| formula | space group | case | theory | remark | result | experiment |
|---|---|---|---|---|---|---|
| β-BiI | C2/m | +3% uniaxial strain along [100], other dimensions held | LDA | - | energy relative to the unstrained cell 2.398 meV/atom; uniaxial stress, positive in tension 0.620 GPa | - |
| tetragonal Ba2PbHf3O9 | P4/mmm | -0.75% equibiaxial strain in (110) | PBE | - | lattice constant a 4.181 Å; lattice constant c 12.46 Å; density 8.856 g/cm³; mean distance to the nearest neighbour 2.250 Å; shortest distance from Pb to its first shell of neighbours 2.931 Å; longest distance from Pb to its first shell of neighbours 2.975 Å | - |
| orthorhombic ordered W0.5Mo0.5O3 | Pmm2 | +1.2% equibiaxial strain in (001) | PET-OMat-S (machine-learned potential) | - | energy relative to the unstrained cell 5.638 meV/atom; mean in-plane stress, positive in tension 5.213 GPa | - |
| monoclinic ordered W0.75Mo0.25 | P2/m | +3% shear deformation between [001] and [010] | PET-OMat-S (machine-learned potential) | - | energy relative to the unstrained cell 5.936 meV/atom; shear stress 3.955 GPa | - |
| tetragonal Rb2PtCl4 | P4/mmm | - | revPBE | doubtful | hole mass (harmonic mean over directions) 8.581 m_e | - |
| cristobalite-type AlPO4 | I-4 | - | PBE | doubtful | Poisson's ratio (Hill average) 0.091 | AlPO4 (α-quartz type, P3121): Poisson's ratio 0.09 (298 K, Hill average from single-crystal constants, ultrasonic pulse) |
| orthorhombic Mn2FeCo3Ni6 | Pmm2 | - | MEAM (force field) | - | lowest optical phonon at the zone centre (negative if imaginary) 98.55 cm⁻¹ | - |
| monoclinic Cu2InAlO4 | P2/m | - | HSE06 | - | calculated band gap 2.53 eV | - |
| PdTe2 | P-3m1 | - | LDA | - | volume 23.5 Å³/atom | volume 23.90 Å³/atom (113 K, diffraction) |
| rhombohedral ordered Sn0.5Si2.5N4 | R-3m | - | PET-OMat-S (machine-learned potential) | - | lowest optical phonon at the zone centre (negative if imaginary) 176.5 cm⁻¹ | - |
| trigonal BAlAsBi | P3m1 | with the lattice vectors of BAlAsSb | SevenNet-l3i5 (machine-learned potential) | without LO-TO splitting | highest zone-center phonon frequency 600 cm-1 | - |
| Al4Sb3As | P-43m | - | PBE | - | mean electron effective mass 0.17 m_e | - |
| Mn2Co3Ni3 | P-4m2 | - | MACE-MPA-0 (machine-learned potential) | - | shear modulus (Hill average) 99.62 GPa; Young's modulus (Hill average) 251.8 GPa; elastic constant C11 258.4 GPa; elastic constant C12 129.9 GPa; elastic constant C13 138.0 GPa; elastic constant C33 271.3 GPa | - |
| monoclinic In3GaP3Sb | Pm | -0.5% uniaxial deformation along [010] | PBEsol | - | energy relative to the unstrained cell 0.193 meV/atom; uniaxial stress, positive in tension -0.425 GPa | - |
| monoclinic ordered TaAs1.5P0.5 | Cm | +2% uniaxial deformation along [001] | PBE | without LO-TO splitting | highest zone-center phonon frequency 331 cm-1 | - |
| rhombohedral ordered In0.4Ga0.6As | R3m | ε_biax = +3% in the (0001) plane, all other strains zero | PW91 | doubtful: the gap is so narrow that the bands may be crossed or inverted | calculated smallest direct gap 0.025 eV | In0.4Ga0.6As (alloy, F-43m): band gap 0.9 eV (polycrystal, direct, n-type, extrapolated to 0 K, optical absorption) |
| AgBr | F-43m | +1.5% biaxial strain in the (001) plane | r²SCAN | - | calculated smallest direct gap 1.456 eV | unstrained AgBr (phase not stated): smallest direct gap 4.44 eV (4.2 K, exciton peak plus binding energy, optical absorption) |
| open-framework Si (Si24) | Cmcm | -1.5% biaxial strain in the (100) plane | PBEsol | - | longest distance from Si to its first shell of neighbours 2.364 Å; strain normal to the (100) plane 0.829 % | - |
| Te-I | - | +2% equibiaxial strain in (0001) | PBE | - | lowest optical phonon at the zone centre (negative if imaginary) 80.89 cm⁻¹ | - |
| monoclinic LiCu2NiF7 | C2/c | - | PBE+U | - | volume 12.3 Å³/atom | - |
| rhombohedral ordered Mg0.5Zn0.5O | R3m | -2% equibiaxial strain in (10-10) | PBE | without LO-TO splitting | highest zone-center phonon frequency 544 cm-1 | - |
| trigonal PbGe3 | P3m1 | - | SevenNet-l3i5 (machine-learned potential) | - | lowest optical phonon at the zone centre (negative if imaginary) 21.26 cm⁻¹ | - |
| Cd2PH | P-6m2 | at 6 GPa | TPSS | doubtful: the gap is so narrow that the bands may be crossed or inverted | calculated smallest direct gap 1.126 eV | - |
| trigonal Ti3Ta5C4 | P3m1 | -2% equibiaxial strain in (0001) | PET-OMat-S (machine-learned potential) | - | energy relative to the unstrained cell 15.15 meV/atom; mean in-plane stress, positive in tension -9.274 GPa | - |
| SnSSe | - | two-dimensional crystal | r²SCAN | doubtful | ionization energy 5.84 eV | - |
| orthorhombic Y3Sc3FeSb2 | Amm2 | +2% axial strain along [010] at fixed cross-section | r²SCAN | - | mean distance to the nearest neighbour 2.893 Å; shortest distance from Fe to its first shell of neighbours 2.655 Å; longest distance from Fe to its first shell of neighbours 2.909 Å | - |
| monoclinic TaMo3 | P2/m | - | PBEsol | - | density of states within about 0.2 eV of the Fermi level 0.440 states/eV per atom; mean Fermi velocity 7.248 10⁵ m/s | - |
| orthorhombic BaPbZr2O6 | Pmm2 | +3% equibiaxial strain in (100) | MACE-MPA-0 (machine-learned potential) | - | volume 15.9 Å³/atom | - |
| tetragonal SrCaCu2O4 | P4/mmm | - | PBE | - | density of states within about 0.2 eV of the Fermi level 0.178 states/eV per atom | - |
| TiNbSiGe | Pmm2 | -1% biaxial strain in the (001) plane | r²SCAN | - | lattice constant a 3.549 Å; lattice constant b 7.505 Å; lattice constant c 4.697 Å; density 6.410 g/cm³; mean distance to the nearest neighbour 2.580 Å; shortest distance from Nb to its first shell of neighbours 2.556 Å | - |
| tetragonal ordered Zr0.25Ti0.75O2 | P-4m2 | -1.5% uniaxial deformation along [001] | GFN1-xTB (tight binding) | - | energy relative to the unstrained cell 0.485 meV/atom; uniaxial stress, positive in tension -0.970 GPa | - |
| monoclinic Sc2Sb2SeTe5 | Cm | - | PBE+D3(BJ) | - | density 5.892 g/cm³; mean distance to the nearest neighbour 2.853 Å; lattice constant a 20.15 Å; lattice constant b 4.112 Å; lattice constant c 7.194 Å; β of the conventional cell 96.46 ° | - |